First-principles data

Formula  Symmetry  Case  Theory  Remark  Result  experiment
FeNi₉Pt₂  P4/mmm, #123  +3% biaxial strain in the (110) plane  PBEsol  -  cell parameter a 3.587 Å; lattice constant c 10.99 Å; crystallographic density D_x 11.46 g/cm³; mean NN distance 2.474 Å; shortest center-to-vertex distance in the Pt coordination polyhedron 2.475 Å; distance from platinum to the furthest atom in its first coordination sphere 2.620 Å  -
colquiriite-type CaCrF₆Li  -  +2.25% shear strain between [1-100] and [0001]  PET-OMat-S+D3(BJ) (machine-learned potential)  -  ΔE vs. the undeformed cell 0.934 meV atom⁻¹; shear component of the stress tensor 1.066 GPa  -
CuO₂Sc  P4/mmm, #123  at 12 GPa  PBE  -  mean atomic volume 10.0 A^3/atom  CuO2Sc (P63/mmc) at ambient pressure: volume = 12.74 Å³/atom (290 K, diffraction)
Ge₂NbReSi₂  Cm, #8  +1% biaxial strain in the (001) plane  PBEsol  -  mean atomic volume 14.6 A^3/atom  -
LuInO3  C2/m  -  WC  -  mean atomic volume 13.7 A^3/atom  -
AgBr₂Cu  R3m, #160  -1% uniaxial strain along [0001]  PBEsol  -  ΔE vs. the undeformed cell 0.275 meV atom⁻¹; σ_uniaxial (tensile > 0) -0.354 GPa  -
PbSnSSe  P21/m  -  SCAN  doubtful: it includes the strain energy of another functional's geometry  energy difference ΔE with respect to the P2/m ordered configuration -9.800 meV atom⁻¹  -
SnGeO4  P21212  -  HSE06@PBE  -  calculated band-gap energy 2.64 eV  -
ClNSr₂  R3̄m, #166  -2% biaxial strain in the (0001) plane  HSE06@PBE  -  calculated band-gap energy 2.98 eV  -
O₄SnTe  Cmmm, #65  -  PBE+D3(BJ)  -  softest optical mode frequency at q = 0 (negative if unstable) 84.31 cm⁻¹  -
Cd₅HgS₆  P3m1, #156  -  MACE-MPA-0 (machine-learned potential)  -  mean atomic volume 26.5 A^3/atom  -
HfPtSSe₃  -  isolated sheet  PBE  -  directionally averaged hole effective mass (harmonic mean) 0.314 m0  -
Se₄SnTa  -  isolated sheet, +2% biaxial strain in its plane  PBEsol  -  mean density of states in a window of roughly ±0.2 eV centred on E_F 0.458 states/eV per atom  -
ordered Ge₀.₇₅Si₀.₂₅O₂  C2, #5  -1.6% biaxial strain in the (010) plane  PET-MAD-S 1.6+D3(BJ) (machine-learned potential)  -  mean atomic volume 13.7 A^3/atom  -
GeHfO₄  F4̄3m, #216  -  PBE  doubtful  directionally averaged hole effective mass (harmonic mean) 2.696 m0  -
Fe2P-type BaCl₂  -  -  HSE06@PBE  -  calculated band-gap energy 5.85 eV  -
Al₂NP  R3m, #160  -  r²SCAN  -  calculated band-gap energy 0.00 eV  -
1T-HfSe₂  -  +2% biaxial strain in the (0001) plane  MACE-MPA-0+D3(BJ) (machine-learned potential)  -  softest optical mode frequency at q = 0 (negative if unstable) 113.2 cm⁻¹  -
S₃SnSr  Pnma, #62  +3% uniaxial strain along [100]  r²SCAN+rVV10  -  calculated direct gap E_g,dir 1.352 eV  -
brownmillerite Ba₂In₂O₅  -  -  LDA  doubtful: it includes the strain energy of another functional's geometry  E_f -2.39 eV/atom  -
CaMoO₆Sn  P312, #149  -  PBE  -  mean atomic volume 13.8 A^3/atom  -
FeB-type SiTi  -  -1.5% uniaxial strain along [010]  PBE  without LO-TO splitting  highest phonon wavenumber at q = 0 (without LO–TO splitting) 458 cm⁻¹  -
Mg₂S₃SeZn₂  P3m1, #156  -  PET-OMat-S (machine-learned potential)  -  mean atomic volume 22.5 A^3/atom  -
GeSSnTe  P4/mmm, #123  at 4 GPa  PET-MAD-S 1.6 (machine-learned potential)  -  mean atomic volume 24.8 A^3/atom  -
C  P4₃2₁2, #96  -  CHGNet 0.3.0 (machine-learned potential)  -  total energy with respect to the diamond structure 948.8 meV atom⁻¹  -
Al₃Ga₂N₆Sc  Cm, #8  -  PBE  -  crystallographic density D_x 4.157 g/cm³; mean NN distance 1.924 Å; cell parameter a 16.83 Å; lattice constant b 3.220 Å; lattice constant c 5.152 Å; lattice parameter β (conventional cell) 90.36 deg  -
ordered Na₂S₀.₅Se₀.₅  P4/mmm, #123  +2% biaxial strain in the (001) plane, other dimensions held  LDA  -  electron band mass 0.24 m0  -
AlGaN₃Sc  Cmcm, #63  -  PBE  -  E_f -0.94 eV/atom  -
O₅SbTa  P1, #1  P1 order with 33% unlike pairs  HSE06@PBE  -  calculated band-gap energy 3.71 eV  -
GaKSe₂  I4̄2d, #122  -  PBEsol  -  E_f -0.90 eV/atom  -
BiSbSe₂Te  R3m, #160  -  PBE+D3(BJ)  -  bulk modulus B 40 GPa  BiSbSe2Te (alloy, R-3m): bulk modulus = 46.5 GPa (high-pressure X-ray diffraction)
CoLa₂MnSi₂  P4̄m2, #115  -  PBEsol  -  mean atomic volume 19.3 A^3/atom  -